AlGeSe (R3̄m) | HSE06 | computed band gap: 1.38 eV
delafossite CuScO₂ (R3̄m) | HSE06 | computed minimum direct band gap: 3.64 eV [observed: optical gap 3.88 eV (3-layer polytype, powder, UV-vis absorption spectra)]